Simulation summary

| compound | space group | system | functional | result | experiment |
|---|---|---|---|---|---|
| KNb3O8 | Cmcm | on the r2SCAN structure | r2SCANh | calculated band gap 3.93 eV | band gap 3.7 eV (powder) |
| TlTaS3 | Pnma | - | PBE+D3 | lattice constant a 9.130 Å; lattice constant b 3.484 Å; lattice constant c 14.233 Å | a = 9.228, b = 3.503, c = 14.209 Å (diffraction, on the paper's own axes) |
| A15 Ti3Ir | Pm-3n | - | MS2 | formation energy -0.56 eV/atom | - |
| α-tin(II) sulfide | - | - | r2SCAN | cohesive energy 3.57 eV per atom | cohesive energy 3.53 eV per atom (heats of formation) |